First-principles data

Crystal & Space group & Case & Method & Remark & Result & measured \\
\hline
10H-zinc sulfide & No. 186 & -0.5% [11-20] uniaxial strain & PBEsol & - & V/N 19.2 Å3/atom & unstrained ZnS (10-layer polytype, P63mc): volume 19.76 Å³/atom (diffraction) \\
LaSnAlTiO6 & No. 216 & - & r2SCAN & - & density 6.238 g/cm3; average nearest-neighbor distance 2.068 Å; a-axis length 7.698 Å; average of the 12 shortest interatomic distances from the Sn site 2.722 Å & - \\
rhombohedral antimony & No. 166 & -1.5% [1-100] uniaxial strain & r2SCAN & without LO-TO splitting & top zone-centre optical mode 158 cm⁻¹ & unstrained Sb (A7 (Sb-I), R-3m): highest zone-centre phonon 149.8 cm⁻¹ (300 K, Raman spectroscopy) \\
RbLaZr2O6 & No. 123 & - & PBE & - & lowest q = 0 optical phonon frequency ν_opt (minus sign if imaginary) -87.57 cm⁻¹ & - \\
Rb3CrBr6 & I4/mmm & at 2 GPa & PBEsol & - & relative volume change -9.612 % & - \\
SiC (silicon carbide) & No. 156 & +1.5% (0001) biaxial strain & GFN1-xTB (tight binding) & - & V/N 11.6 Å3/atom & unstrained SiC (24-layer polytype, R3m): volume 10.37 Å³/atom (diffraction) \\
Si2CO6 & C2 & at 2.5 GPa & MACE-MPA-0 (machine-learned potential) & - & V/N 10.4 Å3/atom & - \\
NbMoN2 & No. 164 & - & PBEsol & - & C13 206.0 GPa; C33 818.0 GPa; C44 284.4 GPa & - \\
YLuAsBi & No. 160 & - & PBEsol+SOC & - & density of states within about 0.2 eV of the Fermi energy 0.212 states/eV per atom; average v_F 6.143 10⁵ m/s & - \\
Fe3Co2Ni2 & No. 8 & - & PBEsol & - & V/N 10.9 Å3/atom & - \\
SiGe & P-3m1 & +1.6% biaxial strain in the (11-20) plane & PBE & - & strain-induced change in total energy 5.856 meV atom⁻¹; average in-plane normal stress (+ tensile, − compressive) 2.642 GPa & - \\
Ba2SrWO6 & R-3 & +0.5% uniaxial strain along [0001] & r2SCAN & - & a-axis length 6.129 Å; cell parameter along the c axis 14.71 Å; density 6.686 g/cm3; average nearest-neighbor distance 2.139 Å; shortest Ba–X distance (X in the first shell) 2.699 Å; distance from barium to the furthest atom in its first coordination sphere 3.131 Å & - \\